DFT results

Crystal, Space group, Case, Functional, Remark, Result, experiment
ordered GaP₀.₅As₀.₂₅Sb₀.₂₅, P3m1, "Sb-site Si, 1 of 4 replaced", PBE+D3, doubtful: it includes the strain energy of another functional's geometry, substitution energy 0.04 eV, -
BiAgK₂, Cmcm, -, GGA-PBE, -, energy of formation -0.34 eV/atom, -
β-Si₃N₄, P6₃/m, "neutral O interstitial defect, Si-rich limit, 28-atom supercell", PBE+D3, doubtful: it includes the strain energy of another functional's geometry, defect formation energy 2.36 eV, -
HfTiNb4Mn2P4, Pm, -, GGA-PBE, doubtful: it includes the strain energy of another functional's geometry, energy of mixing from HfNb2MnP2 and TiNb2MnP2 in the Pmn21 structure 1.907 meV/atom, -
AlYO₃, R-3c, -, HSE06@PBE, -, computed band gap 7.05 eV, -
HfSn2S3Se3, -, sheet, GGA-PBEsol, -, mean distance to the nearest neighbour 2.597 Å; height between the outermost atoms 3.172 Å; lattice constant a 3.702 Å; lattice constant b 19.37 Å; mean distance from Sn to its 6 nearest neighbours 2.657 Å; mean distance from Hf to its 6 nearest neighbours 2.579 Å, -
WN, P63mc, "Ti substituting for W, 25% Ti", GGA-PBEsol, -, density of states within about 0.4 eV of the Fermi level 0.521 states/eV per atom, -
rhombohedral CsGeCl₃, R3m, "(11-20) surface, slab thickness = 11.6 Å", r²SCAN, -, computed smallest direct gap 3.138 eV, -
ZnCuO₂, P3m1, "O-site F (next to 3 Cu and 1 Zn), 1 of 18 replaced", SevenNet-0 (machine-learned potential), -, substitution energy -1.64 eV, -
ordered In₀.₅Ga₀.₅N, P3m1, "Ga-site Cd (site 3 of 3), 1 of 9 replaced", PBE0, doubtful, net spin moment of the cell 0.000 μB; largest spin moment on one atom 0.000 μB, -
InBiSe₃, C2/m, "two-dimensional (2D) nanosheet, 1-layer slab", optB88-vdW, -, electron affinity 5.32 eV, -
LiCa4GaAs4, Cm, "(010) surface, 4.2 Å film", GGA-PBE, -, ionization energy 4.48 eV, -
ZnMnCl₄, C2/m, -, B3LYP, -, largest spin moment on one atom 4.471 μB, -
LiBSe₂, P3m1, "(11-20) surface, slab thickness = 3.5 Å", LDA, -, ionization energy 5.81 eV, -
C, Fmmm, "two-dimensional (2D) nanosheet, 3-layer-thick film", r²SCAN+rVV10, -, work function 4.33 eV, "C (graphene monolayer, P63/mmc): work function = 4.4 eV (monolayer, UPS)"
ordered Hf₀.₅Ti₀.₅Ge, Amm2, "(0 1 0) surface, slab thickness = 5.8 Å", GGA-PBE, -, work function 4.04 eV, -